{"compound": "tetragonal B2PN", "space_group": "#115", "method": "GGA-PBEsol", "calculated max. energy gap near EF [eV]": 0.387, "calculated HOMO-LUMO energy gap ΔEHL [eV]": 0.387}
{"compound": "α-KHF2", "space_group": "#140", "system": "O_F defect, 1/16 substitution", "method": "HSE03", "calculated max. energy gap near EF [eV]": 4.364, "calculated HOMO-LUMO energy gap ΔEHL [eV]": 3.541, "total magnetic moment per cell [μB]": 1, "largest atomic spin magnetic moment [μB]": 0.369}
{"compound": "gahnite (ZnAl2O4)", "system": "Mg_Zn defect, 1/4 substitution", "method": "PBE+D3", "calculated max. energy gap near EF [eV]": 4.493, "calculated HOMO-LUMO energy gap ΔEHL [eV]": 4.493}
{"compound": "6H-ZnS", "space_group": "P63mc", "system": "neutral S vacancy (site 3 of 3), 36-atom cell", "method": "PBE0@PBE", "calculated max. energy gap near EF [eV]": 3.513, "calculated HOMO-LUMO energy gap ΔEHL [eV]": 3.513, "experiment": "undoped ZnS (6H, P63mc): band gap 3.84 eV"}
{"compound": "monoclinic ordered WSe1.25Te0.75", "space_group": "#8", "system": "Se_i (q = 0) defect, periodic cell with 24 atoms", "method": "HSE06@PBE", "remark": "doubtful: the cells may differ in a second way, such as a distortion that only some of them made, so their differences needn't come from the stated change", "calculated max. energy gap near EF [eV]": 0.788, "calculated HOMO-LUMO energy gap ΔEHL [eV]": 0.788}
{"compound": "rhombohedral ordered Mg0.5Zn0.5O", "space_group": "#166", "system": "V_Zn (q = 0) defect, periodic cell with 28 atoms", "method": "r²SCAN+D3(BJ)", "calculated max. energy gap near EF [eV]": 3.350, "calculated HOMO-LUMO energy gap ΔEHL [eV]": 0.000, "experiment": "Mg0.5Zn0.5O (alloy, P63mc): band gap 4.5 eV (film)"}
{"compound": "AlAs (aluminum arsenide)", "system": "C_As defect, 1/16 substitution", "method": "WC", "calculated max. energy gap near EF [eV]": 1.150, "calculated HOMO-LUMO energy gap ΔEHL [eV]": 0.000, "experiment": "undoped AlAs (F-43m): band gap 2.16 eV"}
{"compound": "AlN (aluminum nitride)", "system": "C_N defect, x_C = 25%", "method": "GGA-PBEsol", "calculated max. energy gap near EF [eV]": 2.320, "calculated HOMO-LUMO energy gap ΔEHL [eV]": 0.000, "experiment": "undoped AlN (wurtzite, P63mc): band gap 6.2 eV (298 K)"}
{"compound": "monoclinic GaAl5N6 (gallium aluminum nitride)", "space_group": "#8", "system": "Al_i (q = 0) defect, periodic cell with 36 atoms", "method": "HSE06@PBE", "calculated max. energy gap near EF [eV]": 1.476, "calculated HOMO-LUMO energy gap ΔEHL [eV]": 1.134, "total magnetic moment per cell [μB]": 1, "largest atomic spin magnetic moment [μB]": 0.116}
{"compound": "K3Na3B2S6", "space_group": "P-1", "system": "neutral S vacancy (site 2 of 3), 28-atom cell", "method": "GGA-PBE", "calculated max. energy gap near EF [eV]": 1.299, "calculated HOMO-LUMO energy gap ΔEHL [eV]": 0.929}
{"compound": "Mg2SSe", "space_group": "P-4m2", "system": "neutral S-on-Se antisite, 32-atom cell", "method": "LDA", "calculated max. energy gap near EF [eV]": 2.611, "calculated HOMO-LUMO energy gap ΔEHL [eV]": 2.611}
{"compound": "α-LiAlO2", "system": "F_i (q = 0) defect, biaxially strained by -0.75% in the (0001) plane ({111} in cubic notation), cell of 28 atoms", "method": "GGA-PBE", "calculated max. energy gap near EF [eV]": 4.806, "calculated HOMO-LUMO energy gap ΔEHL [eV]": 1.274}
{"compound": "trigonal Zn3S2Se", "space_group": "#156", "system": "V_S (q = 0) defect (site 1 of 4), periodic cell with 36 atoms", "method": "HSE06@PBE", "calculated max. energy gap near EF [eV]": 2.445, "calculated HOMO-LUMO energy gap ΔEHL [eV]": 2.445}
{"compound": "α-TeO2", "method": "GLLB-SC", "calculated max. energy gap near EF [eV]": 4.519, "calculated HOMO-LUMO energy gap ΔEHL [eV]": 4.519, "experiment": "optical gap 3.5 eV"}
{"compound": "trigonal ordered Cd0.5Zn0.5Se", "space_group": "#156", "system": "Te_Se defect (next to 3 Cd and 1 Zn), 1/18 substitution", "method": "HSE", "calculated max. energy gap near EF [eV]": 1.615, "calculated HOMO-LUMO energy gap ΔEHL [eV]": 1.615, "experiment": "undoped Cd0.5Zn0.5Se (alloy, F-43m): band gap 2.1 eV (experimental value quoted from Adachi's 2009 compilation)"}
{"compound": "Ga8Se5S3", "space_group": "P3m1", "system": "neutral Se vacancy (site 5 of 5), 48-atom cell", "method": "PBE0@PBE", "remark": "doubtful: the step to a band edge, which was taken from another method's bands, may not hold here", "calculated max. energy gap near EF [eV]": 1.703, "calculated HOMO-LUMO energy gap ΔEHL [eV]": 1.703}
{"compound": "C54 RuAl2", "system": "Li_i (q = 0) defect, periodic cell with 24 atoms", "method": "LDA", "calculated max. energy gap near EF [eV]": 0.275, "calculated HOMO-LUMO energy gap ΔEHL [eV]": 0.000, "experiment": "undoped RuAl2 (Fddd): band gap 0.3 eV (polycrystal, 95% dense, Arrhenius fit of resistivity above 500 K)"}
{"compound": "cubic Tl2SiF6", "space_group": "#225", "system": "V_Tl (q = 0) defect, periodic cell with 36 atoms", "method": "LDA+U", "calculated max. energy gap near EF [eV]": 4.523, "calculated HOMO-LUMO energy gap ΔEHL [eV]": 0.045}
{"compound": "SnS2 (tin sulfide)", "system": "V_Sn (q = 0) defect in a sheet, periodic cell with 36 atoms", "method": "HSE06@PBE", "calculated max. energy gap near EF [eV]": 1.782, "calculated HOMO-LUMO energy gap ΔEHL [eV]": 1.782}
{"compound": "SnSb2Te4", "space_group": "R-3m", "system": "neutral Sn vacancy, 28-atom cell", "method": "GGA-PBEsol", "calculated max. energy gap near EF [eV]": 0.418, "calculated HOMO-LUMO energy gap ΔEHL [eV]": 0.000}
{"compound": "ZnCd3O4", "space_group": "P-43m", "method": "HSE", "calculated max. energy gap near EF [eV]": 1.212, "calculated HOMO-LUMO energy gap ΔEHL [eV]": 1.212, "experiment": "ZnCd3O4 (alloy, Fm-3m): optical gap 2.8 eV"}
{"compound": "w-BN", "space_group": "P63mc", "system": "Se substituting for N, 1 in 18", "method": "GGA-PBEsol", "calculated max. energy gap near EF [eV]": 3.867, "calculated HOMO-LUMO energy gap ΔEHL [eV]": 0.000, "experiment": "undoped BN (phase not stated): band gap 5.8 eV (298 K)"}
{"compound": "trigonal InGa2Al3N6 (indium gallium aluminum nitride)", "space_group": "#156", "method": "PBE+D3(BJ)", "calculated max. energy gap near EF [eV]": 1.232, "calculated HOMO-LUMO energy gap ΔEHL [eV]": 1.232}
{"compound": "zinc-blende CuCl", "system": "Br_Cl defect, 1/16 substitution", "method": "GGA-PBE", "calculated max. energy gap near EF [eV]": 0.602, "calculated HOMO-LUMO energy gap ΔEHL [eV]": 0.602, "experiment": "undoped CuCl (γ, F-43m): band gap 3.39 eV"}
{"compound": "ferroelectric LiTaO3", "space_group": "#161", "method": "GGA-PBEsol", "calculated max. energy gap near EF [eV]": 3.754, "calculated HOMO-LUMO energy gap ΔEHL [eV]": 3.754, "experiment": "band gap 4.6 eV"}
{"compound": "rhombohedral Y2O3 (yttrium oxide)", "space_group": "#167", "method": "LDA", "calculated max. energy gap near EF [eV]": 4.364, "calculated HOMO-LUMO energy gap ΔEHL [eV]": 4.364, "experiment": "Y2O3 (Ia-3): optical gap 5.61 eV (polycrystal, Tauc analysis of the UV absorption edge)"}
{"compound": "monoclinic Li3LaCSe", "space_group": "#8", "method": "GGA-PBEsol", "calculated max. energy gap near EF [eV]": 1.618, "calculated HOMO-LUMO energy gap ΔEHL [eV]": 1.618}
{"compound": "orthorhombic ordered Zr0.5Ti0.5S2", "space_group": "#59", "method": "HSEsol", "calculated max. energy gap near EF [eV]": 1.409, "calculated HOMO-LUMO energy gap ΔEHL [eV]": 1.409}
{"compound": "trigonal Mg6S2Se3Te", "space_group": "#156", "method": "r²SCAN0", "calculated max. energy gap near EF [eV]": 3.319, "calculated HOMO-LUMO energy gap ΔEHL [eV]": 3.319}
{"compound": "tetragonal ordered W0.75Mo0.25O3", "space_group": "#99", "system": "Mo_W (q = 0) defect (site 3 of 3), periodic cell with 32 atoms", "method": "HSE06@PBE", "calculated max. energy gap near EF [eV]": 1.792, "calculated HOMO-LUMO energy gap ΔEHL [eV]": 1.792}
{"compound": "NaYF4", "space_group": "R-3m", "method": "LDA", "calculated max. energy gap near EF [eV]": 6.811, "calculated HOMO-LUMO energy gap ΔEHL [eV]": 6.811}
{"compound": "trigonal Se", "space_group": "#152", "system": "S_Se defect, 1/27 substitution", "method": "r²SCAN+D3(BJ)", "calculated max. energy gap near EF [eV]": 0.803, "calculated HOMO-LUMO energy gap ΔEHL [eV]": 0.803, "experiment": "undoped Se (P3121): band gap 1.8 eV (298 K)"}